How well do first-principles methods describe C20H24N2 (P-1)?

Volume. In the lab it is 9.43 Å³/atom (293 K, diffraction). Calculations give 8.73 Å³/atom with r2SCAN+rVV10.